Simulation summary

K2O (P4/nmm, No. 129); HSE06 hybrid DFT; calculated least direct gap 3.27 eV
CuCr3TeS4 (Pna21, No. 33); HSE06 hybrid DFT; calculated least direct gap 0.44 eV
CuCdAlTe3 (P222), no spin; r²SCAN+rVV10; calculated least direct gap 1.21 eV
CuFeGaRhO5 (P3m1); r²SCAN+U+rVV10; calculated least direct gap 0.81 eV
La2InGaO6 (P21/m), no spin; r²SCAN+U; calculated least direct gap 3.96 eV
Al3BC3 (Pnma, No. 62); HSE06 hybrid DFT; calculated least direct gap 2.65 eV
Ca2GaNbN4 (I-4, No. 82); HSE06 hybrid DFT; calculated least direct gap 4.36 eV; calculated band gap with spin-orbit coupling 4.05 eV
Mn2Fe2O5 (P3m1, No. 156); r²SCAN+U+rVV10; calculated least direct gap 0.75 eV
Al2SiO5 (C2/c, No. 15); r2SCAN meta-GGA; calculated least direct gap 6.49 eV; vs experimental value: Al2SiO5 (Pnma): band gap 9.1 eV (single crystal, XPS valence edge plus core-level electron energy loss onset)
Be4Al4C5 (P-3m1, No. 164); HSE06 hybrid DFT; calculated least direct gap 2.74 eV
GeSe (P213); HSE06 hybrid DFT; calculated least direct gap 1.62 eV; vs experimental value: GeSe (orthorhombic layered, Pnma): smallest direct gap 1.21 eV (300 K, photoreflectance)
NaCr3O8 (P21/c); r²SCAN+U; calculated least direct gap 2.09 eV
KAuO2 (P21/c, No. 14); HSE06 hybrid DFT; calculated least direct gap 2.83 eV
GdZrO4 (P-1, No. 2); r2SCAN meta-GGA; calculated least direct gap 3.97 eV
CuMg2NiO4 (Imma); HSE06 hybrid DFT; calculated least direct gap 3.66 eV; density 5.21 g/cm³; energy above competing phases 50 meV/atom
Bi2SiTe5 (P-1, No. 2); r²SCAN+rVV10; calculated least direct gap 0.71 eV
RbInGeCl6 (F-43m, No. 216); r2SCAN meta-GGA; calculated least direct gap 2.40 eV
LiHfPtAl (F-43m); HSEsol; calculated least direct gap 2.58 eV; calculated band gap with spin-orbit coupling 1.88 eV; density 11.10 g/cm³; energy above competing phases -114 meV/atom
BaPt2O5 (Fmmm, No. 69); r2SCAN meta-GGA; calculated least direct gap 1.19 eV
zircon (ZrSiO4); HSE06 hybrid DFT; calculated least direct gap 6.73 eV; calculated band gap with spin-orbit coupling 6.45 eV; vs experimental value: band gap 7.1 eV (estimate from synchrotron-excited luminescence spectra)
chalcopyrite AgGaSe2 (I-42d, No. 122); HSE06 hybrid DFT; calculated least direct gap 1.40 eV; calculated band gap with spin-orbit coupling 1.35 eV; vs experimental value: band gap 1.83 eV
YCoHfN3 (R3m); r2SCAN meta-GGA; calculated least direct gap 0.36 eV
AgTaSb2S6 (P21/c); r²SCAN+rVV10; calculated least direct gap 1.09 eV
NaScGaZr2N5 (P3m1, No. 156); r²SCANh; calculated least direct gap 2.65 eV; calculated band gap with spin-orbit coupling 1.90 eV; density 5.27 g/cm³; energy above competing phases 46 meV/atom
In3AlO6 (P-1), no spin; r²SCAN+U; calculated least direct gap 1.40 eV
CuZnGaS3 (C2221, No. 20); HSE06 hybrid DFT; calculated least direct gap 2.38 eV; calculated band gap with spin-orbit coupling 2.38 eV
MgCd2Ge3P6 (I-42d); HSE06 hybrid DFT; calculated least direct gap 2.01 eV; density 4.05 g/cm³; energy above competing phases 0 meV/atom
Mn2Si (Fm-3m, No. 225); HSE06 hybrid DFT; calculated least direct gap 1.49 eV
MgAl2SbAsSe4 (R3m, No. 160); HSE06 hybrid DFT; calculated least direct gap 1.72 eV
BiCo2GaO5 (P21/c, No. 14); HSE06+D3; calculated least direct gap 3.07 eV; density 6.80 g/cm³
LiTh3SbO5 (P4/nmm, No. 129); HSE06 hybrid DFT; calculated least direct gap 1.03 eV
Th3Pt4Sb4 (P-43m, No. 215); HSE06 hybrid DFT; calculated least direct gap 1.21 eV